crystal & symmetry & system & theory & remark & result & measured \\
\hline
monoclinic Bi$_4$ScSbTe$_9$ & Cm & nanosheet, 2-layer stack & r²SCAN+rVV10 & doubtful & EA 4.6 eV & - \\
LaVO4 & P21/c & Lu substituting for V, 1 in 4 & hybrid DFT (HSE06) & - & calculated width of the largest electronic gap close to E$_F$ 2.514 eV; calculated gap between the highest occupied and lowest unoccupied levels 2.514 eV; total spin magnetic moment of the cell 2 Bohr magnetons; maximum spin magnetic moment on a single atom 0.939 Bohr magnetons & undoped LaVO4 (monoclinic monazite, P21/c): band gap = 3.5 eV (powder) \\
Cu2ZnAlTe4 & I-42m & S substituting for Te, 1 in 16 & DFT (LDA) & doubtful: it includes the strain energy of another functional's geometry & ΔE$_{sub}$ -0.8 eV & - \\
monoclinic In$_2$Bi$_2$Sb$_2$Te$_9$ & Cm & nanosheet, 1-layer-thick film & r²SCAN+D3(BJ) & - & energy of cleavage 0.3 J/m2 & - \\